Computed values

1. ordered GaTe<sub>0.375</sub>Se<sub>0.375</sub>S<sub>0.25</sub> (space group No. 6), under +6.75% shear between [100] and [010]: SevenNet-l3i5+D3(BJ) (machine-learned potential) energy relative to the unstrained cell 6.813 meV/atom, shear stress 1.256 GPa
2. Ruddlesden–Popper bilayer strontium ruthenate (space group No. 139): DFT (PBE) calculated band gap 0.00 eV
3. IrPtNi<sub>6</sub>Si<sub>8</sub> (space group No. 6), (001) plane strained biaxially by -2.4%: DFT (PBEsol) lattice constant a 5.073 Å, lattice constant b 3.308 Å, lattice constant c 11.70 Å, density 8.155 g/cm³, mean distance to the nearest neighbour 2.284 Å, shortest distance from Pt to its first shell of neighbours 2.350 Å
4. ordered In<sub>0.625</sub>Al<sub>0.375</sub>N (space group No. 12), (010) plane strained biaxially by +0.5%: DFT (PBEsol) hole mass (harmonic mean over directions) 0.683 m_e, energy relative to the unstrained cell 0.676 meV/atom, mean in-plane stress, positive in tension 2.139 GPa
5. zincblende boron arsenide: DFT (LDA) mean electron effective mass 0.29 m_e
6. ordered Ge<sub>0.5</sub>Si<sub>0.5</sub>O<sub>2</sub> (space group No. 65), at a pressure of 6 GPa: SevenNet-l3i5 (machine-learned potential) volume 8.6 Å³/atom
7. K2Li2OI2 (space group I4/mmm): SevenNet-0 (machine-learned potential) elastic constant C11 20.65 GPa, elastic constant C12 2.02 GPa, elastic constant C13 12.45 GPa, elastic constant C33 50.86 GPa, elastic constant C44 -5.36 GPa
8. HfMo2N3 (space group C2/m), -1.6% uniaxial strain along [010]: DFT (r2SCAN) density of states within about 0.4 eV of the Fermi level 0.345 states/eV per atom, energy relative to the unstrained cell 3.673 meV/atom, uniaxial stress, positive in tension -6.668 GPa
9. MgZn4S5 (space group I-4): DFT (PBEsol) formation energy -0.93 eV/atom
10. ordered Ge<sub>0.25</sub>Si<sub>0.75</sub> (space group No. 160), (0001) plane strained biaxially by +1.5%: DFT (LDA) energy relative to the unstrained cell 5.974 meV/atom, mean in-plane stress, positive in tension 3.104 GPa
11. wurtzite ZnS (space group P63mc), +1.5% biaxial strain in the (10-10) plane, other dimensions held: SCAN hole mass (harmonic mean over directions) 0.506 m_e, energy relative to the unstrained cell 4.264 meV/atom, mean in-plane stress, positive in tension 2.742 GPa; vs observed: unstrained ZnS (P63mc): hole mass = 1.4 m_e (along c, top)
12. rhombohedral rubidium germanium iodide (space group No. 160), (10-10)-plane biaxial strain: +3%, cell clamped out of plane: vdW-DF-cx mean in-plane stress, positive in tension 0.833 GPa